trigonal Al4As2PSb (P3m1, No. 156) | r2SCAN | elastic Debye temperature 390.4 K
tetragonal CuO (P42/mmc, No. 131) | r2SCAN | elastic Debye temperature 293.9 K; vs measured: CuO (C2/c): Debye temperature 390 K (calorimetric, low-temperature heat capacity)
HgTe (P3221) | LDA | elastic Debye temperature 150.1 K; vs measured: HgTe (F-43m): Debye temperature 147.5 K (calorimetric, limit T to 0 K)
h-ScN (P63/mmc) | LDA | elastic Debye temperature 625.3 K; vs measured: ScN (Fm-3m): Debye temperature 721 K
Na2TiO3 (Immm) | PBEsol | elastic Debye temperature 702.5 K
orthorhombic AsGaIn2Sb2 (Imm2, No. 44) | PBEsol | elastic Debye temperature 221.8 K
tetragonal perovskite O3PbTi | rev-vdW-DF2 | elastic Debye temperature 348.6 K; vs measured: Debye temperature 337 K (polycrystal, calorimetric, specific heat)
Cs2Se3 (Cmc21) | r2SCAN | elastic Debye temperature 119.4 K
orthorhombic GaIn2P2Sb (Imm2, No. 44) | PET-OMat-S (machine-learned potential) | elastic Debye temperature 275.5 K
orthorhombic Al3P2Sb (Imm2, No. 44), on the lattice of Ga3P2Sb | PBE | elastic Debye temperature 412.4 K
wurtzite GaN | PBE | elastic Debye temperature 608.6 K; vs measured: Debye temperature 600 K (298 K)
HgF2 (Fm-3m) | r2SCAN+D4 | elastic Debye temperature 200.8 K
rhombohedral GaO3Sc (R-3c, No. 167) | PBEsol | elastic Debye temperature 571.1 K
trigonal Au2GaS4Sc (P-3m1, No. 164) | PBE | elastic Debye temperature 222.3 K
WZ AlAs | PBE | elastic Debye temperature 382.0 K; vs measured: AlAs (sphalerite, F-43m): Debye temperature 417 K
orthorhombic Li7Sn2 (Cmmm, No. 65) | r2SCAN+SOC | elastic Debye temperature 370.4 K
monoclinic NO2SrTa (C2/m, No. 12) | PBEsol | elastic Debye temperature 522.9 K
rhombohedral BiLi6NaO6 (R-3m, No. 166) | PBE | elastic Debye temperature 386.0 K
tetragonal NbW2 (I4/mmm, No. 139) | PBE | elastic Debye temperature 356.3 K
tetragonal Al2CuRu (P4/mmm, No. 123) | PBEsol | elastic Debye temperature 465.5 K
tetragonal FeHfLiO4 (I-4m2, No. 119) | SevenNet-0 (machine-learned potential) | elastic Debye temperature 440.6 K
tetragonal Ge5N8Si (I-4, No. 82) | PBEsol | elastic Debye temperature 663.4 K
L12 Ni3Pd | PBEsol | elastic Debye temperature 452.1 K
hexagonal Ga2InN3 (P63mc, No. 186) | PBEsol | elastic Debye temperature 502.5 K
rhombohedral Hf3N8Si3 (R3, No. 146) | PBEsol | elastic Debye temperature 467.9 K
orthorhombic Ge7Pb (Pmm2, No. 25) | LDA | elastic Debye temperature 300.8 K
monoclinic H2O3PRbTe (Cm, No. 8) | PBEsol | elastic Debye temperature 243.6 K
trigonal AlInN3Y (P3m1, No. 156) | r2SCAN+rVV10 | elastic Debye temperature 571.5 K
WC-type NNb | MACE-MPA-0 (machine-learned potential) | elastic Debye temperature 701.2 K; vs measured: NNb (hexagonal epsilon-NNb, P63/mmc): Debye temperature 738 K (ceramic, 300 K, from elastic constants, ultrasonic interferometry)
orthorhombic BrClCu2 (Amm2, No. 38) | GFN1-xTB (tight binding) (remark: doubtful: it relaxed to a cell whose proportions differ from the given one's by over 8%) | elastic Debye temperature 168.4 K
orthorhombic As2B7N2P3 (Imm2, No. 44) | PBEsol | elastic Debye temperature 935.9 K
face-centered cubic Ni | PBEsol | elastic Debye temperature 519.5 K; vs measured: Debye temperature 450 K (face-centered cubic, calorimetric, low-temperature specific heat)